Simulation summary

DFT (PBE) predicts that MgZnO2 (space group R-3m) has an E_f of -1.98 eV per atom.
rev-vdW-DF2 predicts that ScB2N3 (space group R-3c, rhombohedral) has a minimum optical phonon frequency ω_min at the Γ point (imaginary modes negative) of -205.4 cm^-1.
DFT (LDA) gives SrTiO3 (strontium titanium oxide) (space group P4mm, tetragonal) (remark: doubtful: it includes the strain energy of another functional's geometry) a total energy with respect to the Pm-3m structure of 0.12 meV atom⁻¹.
PET-OMAD-S (machine-learned potential) predicts that Ti2TaNbN4 (space group R3m, rhombohedral) has a minimum optical phonon frequency ω_min at the Γ point (imaginary modes negative) of 109.8 cm^-1.
DFT (PBE) predicts that RuCoNiSi6 (space group I4mm, tetragonal) has an a-axis length of 3.819 Å, a lattice parameter c of 16.96 Å, a theoretical density of 5.200 g/cm³ and a ⟨d_NN⟩ of 2.343 Å.
GFN1-xTB (tight binding) predicts that 4H-Cu (space group P63/mmc) (+0.5% uniaxial strain along [11-20]) has a strain energy of 0.072 meV atom⁻¹ and a uniaxial tensile stress (negative in compression) of 0.303 GPa.
MACE-MPA-0 (machine-learned potential) predicts that cubic barium plumbate has an E_f of -1.83 eV per atom.
PET-OMat-S (machine-learned potential) predicts that Si3C2Ge (space group Pmm2) has a bulk modulus of 136 GPa.
MACE-MPA-0 (machine-learned potential) predicts that MgHgZn2O4 (space group Ima2, orthorhombic) has an E_f of -1.51 eV per atom.
PBE+D3(BJ) gives Br2Cl3F3 (space group Cm, monoclinic) a minimum optical phonon frequency ω_min at the Γ point (imaginary modes negative) of 14.93 cm^-1.
DFT (PBE) predicts that ordered MgS0.5Te0.5 (space group R3m, rhombohedral) has a theoretical density of 3.052 g/cm³, a ⟨d_NN⟩ of 2.557 Å, an a-axis length of 4.297 Å, a lattice parameter c of 21.26 Å and a mean Mg-site bond distance (CN = 4) of 2.648 Å.
PBE0@PBE gives wurtzite silicon carbide ([11-20] axis strained uniaxially by -0.5%) a theoretical bandgap of 3.79 eV. Experiment gives unstrained SiC (2H, P63mc) a band gap of 3.3 eV (298 K, indirect, approximate).
rSCAN predicts that SrAl2TiO6 (space group P4/mmm, tetragonal) (remark: doubtful: it includes the strain energy of another functional's geometry) has an E_f of -2.96 eV per atom.
GFN1-xTB (tight binding) gives hexagonal-diamond germanium (space group P6_3/mmc, hexagonal) (ε_biax = +3.6% in the (10-10) plane) (remark: without LO-TO splitting) a highest Γ-point phonon frequency of 221 cm^-1. In the lab, unstrained Ge (4-layer polytype, P63/mmc) shows a highest zone-centre phonon of 299 cm⁻¹ (powder, Raman).
SevenNet-0 (machine-learned potential) predicts that Mg2Bi2O7 (space group C2/m) has an E_f of -1.40 eV per atom.
HSE03 predicts that rutile hafnium dioxide ([110] axis strained uniaxially by +3%) has a theoretical lowest direct band-gap energy E_dir of 5.151 eV. In the lab, unstrained HfO2 (monoclinic, P21/c) shows a smallest direct gap of 5.61 eV (powder, 300 K, diffuse reflectance).
MACE-MPA-0+D3(BJ) (machine-learned potential) gives NbOI2 (niobium oxide diiodide) (space group C2, monoclinic) a minimum optical phonon frequency ω_min at the Γ point (imaginary modes negative) of 47.22 cm^-1.
PBE+D3(BJ) predicts that ordered Sb2Se1.5Te1.5 (space group C2/m, monoclinic) (at 1.5 GPa) has a d_max from Te to its first coordination shell of 3.065 Å and a relative change in volume ΔV/V_0 of -3.443 %.
SevenNet-l3i5 (machine-learned potential) predicts that rutile NbO2 (space group P42/mnm) has a volume of 12.2 Å^3/atom. Experimentally, NbO2 (I41/a) has a volume of 11.68 Å³/atom (diffraction).
GW (G0W0 from PBE) predicts that SrGeTi2O6 (space group P4mm, tetragonal) has a theoretical bandgap of 2.97 eV.
DFT (PBE) gives Sn2CdSeTe2 (space group P3m1, trigonal) a modulus of rigidity (Hill average) of 17.52 GPa, a Young's modulus E in the Hill approximation of 46.13 GPa, a C11 of 61.40 GPa, a C12 of 23.34 GPa, a C13 of 36.65 GPa and a C33 of 65.35 GPa.
RPBE gives AgP2VSe6 (space group C2, monoclinic) a magnetic moment of 0.20 Bohr magnetons per atom. Measurements on it find a saturation moment per atom of 0.15 μB (isothermal magnetization).
HSE06@PBE predicts that RbLiBa2Cl6 (space group P4/mmm) (at 3 GPa) has a theoretical lowest direct band-gap energy E_dir of 5.026 eV.
r2SCANh gives rhombohedral BaTiO3 (space group R3m) (+2.4% biaxial strain in the (0001) plane, other dimensions held) a theoretical lowest direct band-gap energy E_dir of 4.441 eV. Experimentally, unstrained BaTiO3 (P4mm) has a smallest direct gap of 3.05 eV (298 K, optical absorption).
DFT (PBEsol) gives ordered ZnS0.5Se0.5 (space group P-4m2, tetragonal) a minimum optical phonon frequency ω_min at the Γ point (imaginary modes negative) of 69.46 cm^-1.
DFT (PBEsol) gives CuZnS2 (space group P-4m2, tetragonal) an elastic Debye temperature θ_D of 293.6 K.
DFT (r2SCAN) gives a nanosheet of TiSSe a near-Fermi-level density of states (DOS, window half-width ≈ 0.2 eV) of 0.130 states/eV per atom.
WC predicts that a nanosheet of GeBi2Te4 (remark: doubtful) has an IP of 5.20 eV.
DFT (r2SCAN) predicts that HfNb4C2N3 (space group R-3m, rhombohedral) (remark: doubtful: it includes the strain energy of another functional's geometry) has an E_f of -1.08 eV per atom.
DFT (PBE) predicts that TmFe4As2 (space group P4_2/mnm, tetragonal) has an a-axis length of 7.188 Å and a lattice parameter c of 3.833 Å.
revPBE gives quartz (silicon dioxide) (space group P3_221, trigonal) (ε_biax = -2% in the (0001) plane) (remark: without LO-TO splitting) a highest Γ-point phonon frequency of 1098 cm^-1. In experiments on unstrained SiO2 (P3221), the highest zone-centre phonon is 1157 cm⁻¹ (1.5 K, infrared reflectivity fit).
DFT (PBEsol) predicts that a nanosheet of HfSnS4 (with the lattice vectors of HfSnSe4) has a theoretical bandgap of 0.39 eV.